First-principles data

formula, space group, case, functional, remark, result, experiment
beta-Si3N4, P63/m, started as P63, GLLB-SC, -, computed minimum direct band gap 7.277 eV, "Si3N4 (c (cubic), Fd-3m): band gap 4.8 eV"
hexagonal bismuth antimonide (BiSb), #186, -, DFT-LDA, -, density of states N(E) averaged over approximately E_F ± 0.2 eV 0.352 states/eV per atom; Fermi velocity averaged over the Fermi surface 3.122 10⁵ m/s; energy relative to the R3m phase 184.4 meV per atom, -
ZnSnS2, P4mm, -, rev-vdW-DF2, -, Fermi velocity averaged over the Fermi surface 4.355 10⁵ m/s, -
orthorhombic Ba₂Hf₃O₉Sr, #25, -, HSEsol, -, computed energy gap 5.14 eV, -
tetragonal As₂Ga₄NP, #82, -, r2SCAN meta-GGA, -, average volume per atom 18.7 Å³/atom, -
monoclinic O₆ScSr₂Ta, #15, -, vdW-DF-cx, doubtful: it includes the strain energy of another functional's geometry, E_form -3.55 eV atom⁻¹, -
tetragonal As₂GaIn₆P₅, #107, "(001) biaxial strain, ε = +0.8%", DFT (PBEsol), "doubtful: the average over energy may be far from the value at the Fermi level itself, and can even change the other way", density of states N(E) averaged over approximately E_F ± 0.4 eV 0.456 states/eV per atom, -
tetragonal lead(II) titanate, #99, -, GW (G₀W₀@PBE), -, computed energy gap 3.27 eV, -
cubic AgLi, #221, lattice parameters set to ScAg values, PET-OMat-S (machine-learned potential), -, Voigt–Reuss–Hill shear modulus 5.55 GPa; modulus of elasticity (Hill average) 14.39 GPa; elastic constant C11 12.80 GPa; elastic constant C12 11.24 GPa; elastic constant C44 14.96 GPa; isotropic Poisson ratio (VRH) 0.296, -
trigonal platinum ditelluride (PtTe₂), #164, -, MS2, -, average volume per atom 24.0 Å³/atom, volume 24.43 Å³/atom (diffraction)
La2Au3Sb, Pmm2, -, DFT (PBE), -, cell parameter a 3.989 Å; b 4.634 Å; lattice parameter c 8.439 Å; ρ 10.54 g/cm³; ⟨d_NN⟩ 2.933 Å; shortest bond length from Sb to its first coordination sphere 2.743 Å, -
trigonal Al₂As₂GaP, #156, at a pressure of 1.5 GPa, GW (G₀W₀@PBE), -, computed energy gap 1.81 eV, -
tetragonal C₂MoSi, #115, "(001) biaxial strain, ε = +1%", TPSS, -, computed energy gap 0.00 eV, -
orthorhombic MoO₆W, #35, at a pressure of 3 GPa, PET-OMAD-S (machine-learned potential), -, average volume per atom 13.7 Å³/atom, -
wurtzite mercury(II) telluride, #186, -, PET-MAD-S 1.6 (machine-learned potential), -, average volume per atom 35.6 Å³/atom, HgTe (F-43m): volume 33.85 Å³/atom (diffraction)
tetragonal Eu₂Ge₂O₇Zn, #113, -, PBE+U, -, maximum local spin moment 6.740 Bohr magnetons, -
Fe2CoNi, P4/mmm, -, rVV10, -, total density of states (TDOS) at E_F 1.312 states/eV per atom; Fermi velocity averaged over the Fermi surface 2.099 10⁵ m/s; spin polarisation of the electronic states near the Fermi level -79.98 %; maximum local spin moment 2.648 Bohr magnetons, -
L12 NiPt3, Pm-3m, -3.6% biaxial strain in the (110) plane, DFT (PBE), -, ρ 18.77 g/cm³; ⟨d_NN⟩ 2.641 Å; shortest bond length from Pt to its first coordination sphere 2.641 Å; maximum first-shell bond length around platinum 2.888 Å, -
trigonal C₂Hf₂NZr, #164, -, DFT (PBE), -, density of states N(E) averaged over approximately E_F ± 0.2 eV 0.163 states/eV per atom, -
BiAlO3, R3m, +1.5% uniaxial strain along [11-20], DFT (PBE), -, average volume per atom 11.6 Å³/atom, -
wurtzite GaN, P63mc, -, PBEsol+D3(BJ), -, Voigt–Reuss–Hill shear modulus 100.9 GPa; modulus of elasticity (Hill average) 255.9 GPa; elastic constant C11 330.4 GPa; elastic constant C12 125.4 GPa; elastic constant C13 92.72 GPa, "shear modulus 118 GPa, Young's modulus 308 GPa (single crystal), C11 390 GPa (298 K), C12 145 GPa (wurtzite), C13 106 GPa (wurtzite)"
orthorhombic As₃In₅P₂, #44, -, PET-MAD-S 1.6 (machine-learned potential), -, E_form -0.38 eV atom⁻¹, -
orthorhombic Hf₂N₅Nb₂Zr, #44, -, DFT (PBE), -, density of states N(E) averaged over approximately E_F ± 0.2 eV 0.398 states/eV per atom, -
rhombohedral HfO₆Sc₂Sr, #155, -, DFT (PBEsol), -, electron effective mass m* 0.50 m_e, -